Q: What does TPSS give for FePd [P63/mmc]?
A: The magnetic moment per atom is 1.61 Bohr magnetons per atom.
Measurements on FePd (disordered fcc, Fm-3m) find a saturation moment per atom of 1.5 μB (298 K, atomically disordered).

Q: What does HSE06@PBE give for open-framework Si (Si24) [Cmcm, No. 63] (under biaxial strain of -1.5% in the (100) plane)?
A: The computed minimum direct band gap is 0.999 eV.
When unstrained Si (Cmcm) is measured, the smallest direct gap is 1.39 eV (powder, optical absorption edge).

Task: estimate the r²SCAN result for rutile NbO2.
Answer: heat of formation -2.74 eV/atom
As measured, it has a formation enthalpy of -797 kJ/mol (rutile type).

Task: estimate the GGA-PBE result for rhombohedral BaTiO3 [R3m] (-1.2% biaxial strain in the (0001) plane).
Answer: lowest optical phonon frequency at Γ (imaginary shown as negative) 155.7 cm^-1

Q: What does GGA-PBEsol give for L10 PtFe [P4/mmm, No. 123] (under an applied pressure of 6 GPa)?
A: The magnetic moment per atom is 0.00 Bohr magnetons per atom.
When PtFe (P4/mmm) at ambient pressure is measured, the net moment is 1.7 μB/atom.

Task: estimate the r²SCAN+rVV10 result for Sb10 Se3 [R-3m, No. 166] (remark: doubtful: it includes the strain energy of another functional's geometry).
Answer: heat of formation -0.09 eV/atom

Task: estimate the GGA-PBEsol result for WMo3N4 [P-3m1] (+1% biaxial strain in the (0001) plane).
Answer: average DOS within approximately ±0.2 eV of the Fermi level 0.373 states/eV per atom, E_strained − E_unstrained 4.829 meV atom⁻¹ and mean in-plane stress σ_∥ (positive = tensile) 7.304 GPa

Q: What does HSE06@PBE give for ordered Mg0.5Zn0.5O [I-42d, No. 122] (under biaxial strain of -1% in the (100) plane)?
A: The computed minimum direct band gap is 3.787 eV.
Experimentally, Mg0.5Zn0.5O (alloy, P63mc) has a band gap of 4.5 eV (film).

Task: estimate the r²SCAN result for Al4 As1 P1 Sb2 [Pmm2, No. 25].
Answer: cell volume per atom 25.4 Å^3/atom

Q: What does PBE0@PBE give for Ga2AlP3 [I-4m2]?
A: The computed band-gap energy is 2.93 eV.

Task: estimate the SCAN result for B1 N2 Sb1 [P3m1, No. 156] (remark: doubtful: it includes the strain energy of another functional's geometry).
Answer: heat of formation 0.38 eV/atom

Q: What does GGA-PBEsol give for a sheet of VFeBr6?
A: The vacuum work function is 5.83 eV.